According to PBE+D3(BJ), hexagonal HgO has a mean atomic volume of 17 Å³/atom. In the lab, HgO (Imm2) shows a volume of 16.13 Å³/atom (diffraction).

At the PBE level, monoclinic Cr$_{7}$MoN$_{8}$ (space group Cm, no. 8) (remark: doubtful) shows a minimum distance from Mo to its nearest neighbors of 2.051 Å and a longest Mo–neighbour distance in the first coordination sphere of 2.138 Å.

According to PBE, rhombohedral VNbCN (space group R3m, no. 160) ((0001)-plane biaxial strain: -2.4%) has a mean atomic volume of 10 Å³/atom.

According to PBE, wurtzite ZnS (space group P6$_{3}$mc, no. 186) ((0001)-plane biaxial strain: +1%) has a mean atomic volume of 20 Å³/atom. Measurements on unstrained ZnS (P63mc) find a volume of 19.81 Å³/atom (diffraction).